DFT results

orthorhombic CuHg2InS4 (Pmn21, no. 31) was studied in HSE06, where its theoretical smallest direct band-gap energy Eg,dir equals 0.75 eV and its theoretical band gap with SOC equals 0.74 eV.
Within HSE06, CaTe3O8 (C2/c) is found to have a theoretical smallest direct band-gap energy Eg,dir of 3.95 eV, a theoretical band gap with SOC of 3.86 eV, a ρ of 5.59 g cm⁻³ and an energy relative to the most stable decomposition products of -9 meV per atom. When it is measured, the density is 5.699 g/cm³ (carlfriesite, calculated from cell, X-ray).
Within HSE06, CaAl2Se2S2 (Fddd) is found to have a theoretical smallest direct band-gap energy Eg,dir of 4.23 eV, a theoretical band gap with SOC of 4.07 eV, a ρ of 3.19 g cm⁻³ and an energy relative to the most stable decomposition products of 0 meV per atom.
hexagonal Ba3Ti3O6(BO3)2 (P-62m, no. 189) was studied in HSE06, where its theoretical smallest direct band-gap energy Eg,dir equals 4.16 eV and its theoretical band gap with SOC equals 3.73 eV.
Within HSE06, MgZnGe2P4 (I-4) is found to have a theoretical smallest direct band-gap energy Eg,dir of 2.09 eV, a theoretical band gap with SOC of 2.02 eV, a ρ of 3.53 g cm⁻³ and an energy relative to the most stable decomposition products of 13 meV per atom.
Within HSE06, monoclinic BaSn2O2(OH)2 (P21/m, no. 11) is found to have a theoretical smallest direct band-gap energy Eg,dir of 2.93 eV.
rhombohedral NaLuTe2 (R-3m, no. 166) was studied in HSE06, where its theoretical smallest direct band-gap energy Eg,dir equals 3.26 eV, its theoretical band gap with SOC equals 1.61 eV, its ρ equals 6.10 g cm⁻³ and its energy relative to the most stable decomposition products equals -98 meV per atom.
Cr3BO6 (Pnma) was studied in HSE06, where its theoretical smallest direct band-gap energy Eg,dir equals 4.26 eV.
Within HSE06, tetragonal Mg2HgZnTe4 (I-42m, no. 121) is found to have a theoretical smallest direct band-gap energy Eg,dir of 1.85 eV.
orthorhombic CuCdAlTe3 (C2221, no. 20) was studied in HSE06, where its theoretical smallest direct band-gap energy Eg,dir equals 1.92 eV and its theoretical band gap with SOC equals 1.67 eV.
tetragonal Hf3GeO8 (I-42m, no. 121) was studied in HSE06, where its theoretical smallest direct band-gap energy Eg,dir equals 6.56 eV.
monoclinic MoAs2Te2O10 (C2/c, no. 15) was studied in HSE06, where its theoretical smallest direct band-gap energy Eg,dir equals 3.75 eV.
BaSiN2 (Cmce) was studied in HSE06, where its theoretical smallest direct band-gap energy Eg,dir equals 4.30 eV, its theoretical band gap with SOC equals 4.15 eV, its ρ equals 5.30 g cm⁻³ and its energy relative to the most stable decomposition products equals -130 meV per atom. When BaSiN2 (Cmce) is measured, the band gap is 4.1 eV (powder, diffuse reflectance).
Within HSE06, rhombohedral Li3Mg5PbBi3 (R3m, no. 160) is found to have a theoretical smallest direct band-gap energy Eg,dir of 0.49 eV and a theoretical band gap with SOC of 0.00 eV.
Within HSE06, BeAl2SiN4 (Pc) is found to have a theoretical smallest direct band-gap energy Eg,dir of 6.55 eV, a ρ of 3.28 g cm⁻³ and an energy relative to the most stable decomposition products of 19 meV per atom.
wolframite indium orthoniobate was studied in HSE06, where its theoretical smallest direct band-gap energy Eg,dir equals 5.02 eV, its ρ equals 6.26 g cm⁻³ and its energy relative to the most stable decomposition products equals -42 meV per atom.
NaCl-type strontium monotelluride was studied in HSE06, where its theoretical smallest direct band-gap energy Eg,dir equals 3.29 eV and its theoretical band gap with SOC equals 2.19 eV. When SrTe (Fm-3m) is measured, the smallest direct gap is 3.6 eV (optical spectroscopy).
ilmenite-type CuVO3 (R-3, no. 148) was studied in HSE06, where its theoretical smallest direct band-gap energy Eg,dir equals 1.46 eV.
Within r2SCAN, Sc3GaO6 (P1) is found to have a theoretical smallest direct band-gap energy Eg,dir of 4.84 eV.
Within HSE06, orthorhombic Sr2Y2O5 (Cmcm, no. 63) is found to have a theoretical smallest direct band-gap energy Eg,dir of 4.84 eV.
InSbTe (Pnma) was studied in HSE06, where its theoretical smallest direct band-gap energy Eg,dir equals 1.02 eV and its theoretical band gap with SOC equals 0.89 eV.
Within HSE06, orthorhombic Ag2SeO4 (silver(I) selenate) (Fddd, no. 70) is found to have a theoretical smallest direct band-gap energy Eg,dir of 2.41 eV.
PtC8S4F12 (P21/c) was studied in HSE06, where its theoretical smallest direct band-gap energy Eg,dir equals 1.49 eV and its theoretical band gap with SOC equals 1.52 eV.
orthorhombic Mg2SnGeN4 (Pmn21, no. 31) was studied in HSE06, where its theoretical smallest direct band-gap energy Eg,dir equals 2.72 eV and its theoretical band gap with SOC equals 2.72 eV.